DFT results

the HfBaO2 (11-20) surface (R3m, No. 160) (t_film = 3.7 Å) was studied in DFT-LDA (remark: doubtful), where its surface energy γ equals 0.40 J m⁻².
Within r2SCAN meta-GGA, BiThSe (P4/nmm, No. 129) is found to have a near-Fermi-level density of states (DOS, window half-width ≈ 0.4 eV) of 0.643 states/eV per atom.
A La_Sr center in beta-SrSi2 (1 out of 10) was studied in PET-MAD-S 1.6 (machine-learned potential), where its substitutional energy equals -0.90 eV.
Within r2SCAN meta-GGA, FeB-type LaSi (Pnma) is found to have a near-Fermi-level density of states (DOS, window half-width ≈ 0.2 eV) of 0.830 states/eV per atom.
Within DFT (PBEsol), the Pt (001) surface (t_film = 4.0 Å) is found to have a calculated bandgap energy of 0.00 eV. Experiment gives bulk Pt (Fm-3m) a band gap of 0 eV (a metal, no gap).
Within DFT (PBEsol), the (100) surface of Sr2MgWO6 (I4/m) (8.3 Å film) is found to have a surface energy γ of 1.41 J m⁻².
Within DFT (PBEsol), the (110) surface of thortveitite-type In2Ge2O7 (C2/m) (10.5 Å film) is found to have a mean nearest-neighbor separation of 1.831 Å, a height difference between the highest and lowest nuclei in the film of 9.807 Å and a shortest interatomic distance of 1.747 Å.
The (010) surface of Cu2Al5 (P-1) (5.7 Å film) was studied in EAM (force field) (remark: doubtful), where its surface energy γ equals 1.26 J m⁻².
Within r2SCAN+D4, a neutral Ga-on-Se antisite (site 1 of 2) in gamma-GaSe (R3m) (52-atom cell) is found to have a net spin magnetic moment per cell of 1 μB and a largest local magnetic moment (spin contribution) of 0.097 μB.
Within DFT (PBE), TiZr3O8 (P-43m, No. 215) is found to have a cell volume per atom of 11.1 Å3/atom.
Within WC, Pt substituting for Au (next to 4 Ag and 8 Cu) in Au2Ag3Cu3 (P4mm) (1 in 8) is found to have a near-Fermi-level density of states (DOS, window half-width ≈ 0.4 eV) of 0.258 states/eV per atom.
Within DFT (PBEsol), Fe2LaCeSi2 (P4mm, No. 99) is found to have a near-Fermi-level density of states (DOS, window half-width ≈ 0.4 eV) of 1.343 states/eV per atom.
A two-dimensional (2D) nanosheet of Sn2Hf2Se3STe4 was studied in DFT (PBE), where its near-Fermi-level density of states (DOS, window half-width ≈ 0.4 eV) equals 0.264 states/eV per atom and its mixing energy relative to isostructural HfSnSe2Te2 and HfSnS2Te2 sheets equals -1.439 meV/atom.
PbHfZr2Si2O12 (C2, No. 5) was studied in DFT-LDA (remark: doubtful: it includes the strain energy of another functional's geometry), where its mixing energy relative to ZrHfSiO6 and ZrPbSiO6 in the P2 structure equals -0.871 meV/atom.
A two-dimensional (2D) nanosheet of TiPbCl3I3 (P3, No. 143) (2 monolayers) was studied in PBE+D3(BJ) (remark: doubtful), where its VBM depth below vacuum equals 6.30 eV.
Within DFT (PBEsol), a Ti_Al^0 center (next to 4 Al, 4 Co and 4 Ta) in Al3Co3TaTi (P-4m2, No. 115) (32-atom supercell) is found to have an average outward displacement of the defect's nearest neighbors of 0.028 Å and a maximum host-atom displacement of 0.084 Å.
Ga2AlPSb2 (P3m1) was studied in PET-OMAD-S (machine-learned potential), where its GH equals 28.88 GPa, its VRH Young's modulus equals 73.94 GPa, its c11 equals 97.13 GPa, its c12 equals 36.24 GPa, its c13 equals 30.99 GPa and its c33 equals 115.0 GPa.
Ag5SbS4 (Cmc2_1, No. 36) was studied in DFT (PBEsol), where its formation energy from the elements equals -0.11 eV per atom.
MoW2Si6 (C222, No. 21) was studied in DFT-LDA, where its a equals 4.549 Å, its cell length b equals 7.886 Å, its cell length c equals 6.553 Å, its volumetric mass density equals 8.931 g/cm^3, its mean nearest-neighbor separation equals 2.540 Å and its mean bond length at the Si site for 10-fold coordination equals 2.595 Å.
GaAlP2 (R3m) was studied in LAK (remark: doubtful: it includes the strain energy of another functional's geometry), where its formation energy from the elements equals -0.67 eV per atom.
A N_i^0 center in Al2Rh (P4/mmm, No. 123) (24-atom supercell) was studied in DFT (PBE), where its near-Fermi-level density of states (DOS, window half-width ≈ 0.4 eV) equals 0.312 states/eV per atom.
Within revTPSS, the chalcopyrite CdGeAs2 (110) surface (t_film = 8.4 Å) (remark: doubtful: it includes the strain energy of another functional's geometry) is found to have a surface energy γ of 0.47 J m⁻².
Within PBE+D3+U, the ZnO (10-10) surface (t_film = 11.2 Å) (remark: doubtful: it includes the strain energy of another functional's geometry) is found to have a surface energy γ of 1.24 J m⁻².
Within DFT (PBE), the (10-10) surface of AuAg (R-3m) (5.9 Å film) is found to have a surface energy γ of 0.85 J m⁻².